MoSSe [P6₃mc, #186]; DFT (PBEsol); calculated band gap 0.67 eV [expt.: MoSSe (P3m1): optical gap 1.68 eV (film, 1 layer, photoluminescence)]
Ba₃SrNb₂O₉ [P-3m1, #164], shear strain of +6.75% between the [1-100] and [11-20] directions; r2SCAN meta-GGA; calculated band gap 3.20 eV
In₆As₅Sb [P3m1, #156], ε_biax = -1.5% in the (11-20) plane; PBE0 (remark: doubtful: the step to a band edge, which was taken from another method's bands, may not hold here); calculated band gap 0.39 eV
tin(IV) oxide [P3₁21, #152], (10-10)-plane biaxial strain: +1%, cell clamped out of plane; PBE0 (remark: doubtful: the k-points may have missed a band edge, or a crossing of bands); calculated band gap 4.18 eV [expt.: SnO2 (P42/mnm): band gap 3.5 eV (n-type electrode)]
antimonic oxide [P2₁/c, #14]; vdW-DF2; calculated band gap 0.39 eV [expt.: Sb2O5 (phase not stated): band gap 3.0 eV (anodic passive film on the metal)]
ordered LiTa₀.₅Nb₀.₅O₃ [R-3, #148], (0001)-plane biaxial strain: +2.4%, cell clamped out of plane; PBEsol0; calculated band gap 4.83 eV
Ge₂Sc₂Te₅ [R3m, #160], at 1.5 GPa; rev-vdW-DF2; calculated band gap 0.00 eV
GeSi5N8 [Pm]; revPBE; calculated band gap 4.00 eV
stannite Cu₂CdSiTe₄ [I-42m, #121]; WC; calculated band gap 0.32 eV
perovskite cadmium metastannate; HSE06@PBE; calculated band gap 2.54 eV [expt.: band gap 3.0 eV (powder)]
ordered Ge₀.₂₅Si₀.₇₅O₂ [P-4m2, #115]; WC; calculated band gap 4.69 eV
cubic hafnium(IV) oxide [Fm-3m, #225]; GW (G₀W₀@LDA); calculated band gap 5.71 eV [expt.: HfO2 (phase not stated): band gap 5.65 eV (indirect)]
PdAu [R-3m, #166], ε_biax = +1% in the (0001) plane; PW91; calculated band gap 0.00 eV
lead(II) titanate [P4mm, #99], ε_biax = +2.4% in the (100) plane; HSE06 hybrid DFT; calculated band gap 2.77 eV
Ni₆SiS₂ [I4mm, #107], same cell size and shape as Ni₆SiSe₂; DFT (PBEsol); calculated band gap 0.00 eV
BiAlO₃ [R32, #155], same cell size and shape as InAlO₃; DFT (PBE); calculated band gap 1.13 eV
Pb₂ZrNbO₆ [P4/mmm, #123]; TPSS; calculated band gap 0.00 eV
MgCdZn₄O₆ [Cm, #8]; HSE06@PBE; calculated band gap 2.51 eV
Al₃PAsSb [Imm2, #44]; DFT (PBE); calculated band gap 1.12 eV
Al3GaO6 [Cm], -3% biaxial strain in the (010) plane; r2SCAN meta-GGA; calculated band gap 5.15 eV [expt.: Al3GaO6 (alloy, R-3c): band gap 7.88 eV (film, XPS energy-loss onset)]
ordered Sn₀.₂₅Ge₀.₇₅O₂ [C2, #5], same cell size and shape as SnSi₃O₈; DFT (PBE); calculated band gap 2.57 eV
SnGe₂Se₃ [P-3m1, #164], (0001)-plane biaxial strain: +1%, cell clamped out of plane; r2SCAN meta-GGA; calculated band gap 0.00 eV
Mg₃CdZn₂O₆ [Cm, #8], ε_biax = -1.2% in the (001) plane; PBEsol+D3; calculated band gap 1.52 eV
CaTi₂O₅ [Pmmn, #59], at 10 GPa; HSE06 hybrid DFT; calculated band gap 4.21 eV